According to HSEsol, a sheet of InGaSe2 (P63mc) (3 layers) has a calculated band gap of 1.5 eV.
According to HSE06@PBE, Hf2ZrS6 (C2/m) has a calculated band gap of 1.7 eV.
In experiments on bulk TiO2 (bronze, TiO2(B), C2/m), the band gap is 3.15 eV. According to HSEsol, the (110) surface plane of titanium dioxide(B) (7.2 Å film) has a calculated band gap of 4.4 eV.
According to HSE06, a thin film exposing the (010) face of strontium chloride (about 13 Å thick, with F for the outermost Cl) has a calculated band gap of 6.3 eV.
At the PW91 level, the (11-20) Li2HCl surface (R-3m) (11.6 Å film) shows a calculated band gap of 3.7 eV.
At the PBE level, the (10-10) surface of AuCdSn2 (P-3m1) (15.6 Å film) shows a calculated band gap of 0.0 eV.
As measured, ZnO (F-43m) has a band gap of 3.27 eV (zinc blende). According to RPBE, B3 zinc oxide has a calculated band gap of 0.7 eV.
Experiment gives WSi2 (hexagonal, P6222) a band gap of 0.4 eV (film, from temperature dependence of resistivity, resistivity versus temperature). At the PBE level, the (0001) surface of hexagonal WSi2 (P6222) (4.4 Å film) shows a calculated band gap of 0.0 eV.
Experiment gives bulk AlAs (phase not stated) a band gap of 2.23 eV (4 K, indirect). At the HSE06@PBE level, the (11-20) surface of wurtzite AlAs (P63mc) (4.0 Å film) shows a calculated band gap of 2.8 eV.
When bulk In (I4/mmm) is measured, the band gap is 0 eV (a metal, no gap). According to WC, the (10-11) indium surface (R-3m) (8.6 Å film) has a calculated band gap of 0.0 eV.
At the HSE06@PBE level, the (010) Zn3S2Se surface (Imm2) (5.8 Å film) shows a calculated band gap of 3.1 eV.
According to HSE06@PBE, the (11-20) surface of rhombohedral BiAlO3 (R3c) (5.4 Å film) has a calculated band gap of 3.8 eV.
According to RPBE, HfNi2Si2 (I4/mmm) has a calculated band gap of 0.0 eV.
According to PBE+D3(BJ), a nanosheet of Sn3S4Se2 (Cm) (1 layer) has a calculated band gap of 1.0 eV.
When CoPt (phase not stated) is measured, the band gap is 0 eV (metallic, no gap). According to PBEsol, CoPt (C2/m) has a calculated band gap of 0.0 eV.
Experimentally, PtS2 (1T layered, P-3m1) has a band gap of 1.03 eV (few layers, film, 3.8 nm, 77 K, STS). At the HSE06@PBE level, a nanosheet of 1T-platinum disulfide (P-3m1) (3 layers) shows a calculated band gap of 1.2 eV.
At the PBE+D3(BJ) level, a nanosheet of MoReSe4 (Cm) (1 layer) shows a calculated band gap of 0.0 eV.
Measurements on GaAs0.75P0.25 (alloy, F-43m) find a band gap of 1.72 eV (film, photoluminescence). At the GW (G0W0@PBE) level, ordered GaAs0.75P0.25 (P-43m) shows a calculated band gap of 1.2 eV.
According to GLLB-SC, a sheet of Sn2SSe3 (Pm) (2 layers) has a calculated band gap of 1.4 eV.
Experiment gives bulk AgGaSe2 (chalcopyrite, I-42d) a band gap of 1.8 eV (298 K). According to HSE06@PBE, the (110) chalcopyrite AGSe surface (8.6 Å film) has a calculated band gap of 2.2 eV.
According to PBEsol, ordered Ba0.5Sr0.5F2 (P4/mmm) has a calculated band gap of 6.5 eV.
At the HSE06@PBE level, Y2In2Al3GaO12 (R3) shows a calculated band gap of 4.9 eV.
At the r2SCAN level, the (100) surface of In2BP2As (I-4m2) (5.7 Å film) shows a calculated band gap of 0.0 eV.
At the r2SCAN+rVV10 level, a nanosheet of Si2CO2 (I-4m2) (2 layers) shows a calculated band gap of 3.2 eV.
At the WC level, a (11-20) film of YGa2 (about 13 Å thick) shows a calculated band gap of 0.0 eV.
In experiments on LiTaO3 (R3c), the band gap is 4.7 eV. According to PBE0@PBE, ferroelectric LiTaO3 (R3c) has a calculated band gap of 6.3 eV.
According to PBE0@PBE, a nanosheet of Bi3SbTe6 (Cm) (1 layer) has a calculated band gap of 1.9 eV.
At the PBE level, the (100) WTiO4 surface (Imm2) (8.0 Å film) shows a calculated band gap of 0.3 eV.
At the HSE06@PBE level, the (0001) surface of CaMg2Sb2 (P-3m1) (7.5 Å film) shows a calculated band gap of 2.3 eV.
According to PBE, TiNbO4 (Cm) has a calculated band gap of 0.0 eV.
Measurements on bulk LaSO (Cmce) find a band gap of 2.56 eV (powder, diffuse reflectance). At the PBEsol+D3(BJ) level, the (110) LaSO surface (Cmce) (10.9 Å film) shows a calculated band gap of 1.8 eV.
Experimentally, BN (R3m) has an optical gap of 6.15 eV (film, 1 layer, 4 K, deep-UV reflectance contrast). According to rVV10, a sheet of r-BN (R3m) (4 layers) has a calculated band gap of 4.0 eV.